Calculated properties

crystal & space group & system & observed & functional & remark & result \\
\hline
B1 BrRb & - & biaxial ε$_∥$ = +2%, (001) plane & unstrained BrRb (NaCl structure, Fm-3m): band gap = 7.2 eV & PBE0@PBE & - & calculated band gap 6.15 eV \\
HfO$_8$TiZr$_2$ & C222, no. 21 & ε$_{biax}$ = +3.6% in the (001) plane, all other strains zero & - & PBEsol & - & energy relative to the unstrained cell 38.43 meV/atom; mean in-plane stress, positive in tension 12.35 GPa \\
As$_4$Ga$_5$P & Cm, no. 8 & - & - & MACE-MPA-0 (machine-learned potential) & - & lowest optical phonon at the zone centre (negative if imaginary) 72.22 cm⁻¹ \\
S$_2$Sn & - & two-dimensional crystal & - & PBE & - & ionization potential 6.81 eV \\
thortveitite-type In$_2$O$_7$Si$_2$ & - & [100] axis strained uniaxially by +2.4% & unstrained In2O7Si2 (C2/m): volume = 11.89 Å³/atom (300 K, diffraction) & PBEsol & - & volume 12.2 Å³ per atom \\
MoNbSe$_8$W$_2$ & Pmm2, no. 25 & [001] axis strained uniaxially by -2.4% & - & GFN1-xTB (tight binding) & - & volume 18.4 Å³ per atom \\
Ge$_4$SSe$_2$Te & Pm, no. 6 & uniaxial strain ∥ [100]: +3.6%, transverse dimensions constant & - & PBE0@PBE & doubtful: the k-points may have missed a band edge, or a crossing of bands & calculated smallest direct gap 1.917 eV \\
Co$_2$InNi & I4/mmm, no. 139 & - & - & PBEsol & - & lattice constant a 3.668 Å; lattice constant c 7.452 Å; density 9.654 g/cm³; mean distance to the nearest neighbour 2.593 Å \\
Li$_9$Sn$_4$ & P6$_3$/mmc, no. 194 & biaxial ε$_∥$ = +0.8%, (0001) plane & - & PET-MAD-S 1.6 (machine-learned potential) & - & energy relative to the unstrained cell 0.605 meV/atom; mean in-plane stress, positive in tension 0.632 GPa \\
Cu$_{12}$SbSn$_3$ & Pmm2, no. 25 & biaxial ε$_∥$ = +0.75%, (001) plane & - & PBE & - & density of states within about 0.4 eV of the Fermi level 0.255 states/eV per atom; mean in-plane stress, positive in tension 1.063 GPa \\
Ba2YNbO6 & Fm-3m & -2% biaxial strain in the (111) plane & - & rev-vdW-DF2 & - & mean electron effective mass 0.61 electron masses \\
NiO$_3$Zn$_2$ & P-3m1, no. 164 & biaxial ε$_∥$ = -2%, (0001) plane & - & rigid-ion Morse (force field) & - & energy relative to the unstrained cell 9.460 meV/atom; mean in-plane stress, positive in tension -8.590 GPa \\
LaZn2Pt3 & Cmmm & - & - & PBEsol & doubtful: the k-mesh, or the interpolation on it, may be too coarse & density of states within about 0.2 eV of the Fermi level 0.530 states/eV per atom \\
Co$_{11}$Rh & Pmm2, no. 25 & at p = 10 GPa & - & PBEsol & - & lattice constant a 2.462 Å; lattice constant b 11.82 Å; lattice constant c 4.238 Å; density 10.11 g/cm³; mean distance to the nearest neighbour 2.399 Å \\
Cs4PbNi3F12 & R-3m & - & - & PBE+U & - & lattice constant a 6.421 Å; lattice constant c 31.21 Å \\
N$_2$TiZr & P2/m, no. 10 & [001] axis strained uniaxially by -1.2% & - & MACE-MPA-0 (machine-learned potential) & - & energy relative to the unstrained cell 1.451 meV/atom; uniaxial stress, positive in tension -3.521 GPa \\
CsFeNiF5 & Imma & - & - & PBE+U & - & largest spin moment on one atom 3.770 μB \\
galena (PbS) & Fm-3m & - & shear modulus = 33 GPa (cubic, polycrystal, 293 K), Young's modulus = 70.2 GPa (300 K, ultrasonic pulse-echo), C11 = 127 GPa (galena, single crystal, 298 K), C12 = 29.8 GPa (300 K), C44 = 23 GPa (300 K) & PBE & - & shear modulus (Hill average) 30.36 GPa; Young's modulus (Hill average) 76.50 GPa; elastic constant C11 125.9 GPa; elastic constant C12 16.77 GPa; elastic constant C44 20.06 GPa \\
GeSiO4 & Fmmm & - & - & MACE-MPA-0 (machine-learned potential) & - & volume 19.7 Å³ per atom \\
cubic CaO$_3$Ru & Pm-3m, no. 221 & - & - & PBEsol & doubtful & density of states within about 0.2 eV of the Fermi level 0.551 states/eV per atom \\
SnSi4Ge5 & Cm & +2.4% uniaxial strain along [001] & - & PBE+rVV10L & - & calculated smallest direct gap 0.501 eV \\
LaO$_6$Sc$_2$Y & Cm, no. 8 & [100] axis strained uniaxially by +1.5% & - & LDA & - & calculated smallest direct gap 3.364 eV \\
CdSSeZn & Pmm2, no. 25 & biaxial ε$_∥$ = +0.75%, (100) plane & Cd0.5Zn0.5S0.5Se0.5 (wurtzite, P63mc): band gap = 2.43 eV (film, 300 K, optical transmission) & HSE06@PBE & - & calculated band gap 1.85 eV \\
hexagonal NW & P-6m2, no. 187 & - & - & PBE & - & elastic constant C13 259.4 GPa; elastic constant C33 694.2 GPa; elastic constant C44 110.3 GPa \\
GaS & - & sheet, on the lattice of GaSe & - & HSE03 & - & calculated band gap 2.00 eV \\
BrClV & Cm, no. 8 & at p = 1.5 GPa & - & PBE+D3(BJ) & doubtful: differences from other cells or methods may come from unequal k-meshes, smearings or other settings & largest spin moment on one atom 2.290 μB \\
Li$_2$NbO$_6$Ta & R3, no. 146 & [0001] axis strained uniaxially by +0.8% & - & PBE & doubtful & mean electron effective mass 1.41 electron masses \\
alpha-CaF$_2$ & - & - & volume = 13.59 Å³/atom (diffraction) & PBEsol & - & volume 13.3 Å³ per atom \\
As$_2$FeLaO$_6$ & R3, no. 146 & keeping the LaSb$_2$FeO$_6$ lattice & - & HSE06 & - & net magnetic moment 0.50 μB per atom \\
VPtNi & Pmmm & -3% biaxial strain in the (001) plane & - & PBEsol & - & longest distance from Ni to its first shell of neighbours 2.871 Å; strain normal to the (001) plane 2.712 % \\
PtS$_2$Se$_2$Sn & - & two-dimensional crystal & - & RPBE & - & hole mass (harmonic mean over directions) 0.442 m_e \\
cubic perovskite O$_3$SrTi & - & - & smallest direct gap = 3.75 eV (cubic perovskite) & PBE+D2 & - & calculated smallest direct gap 2.223 eV \\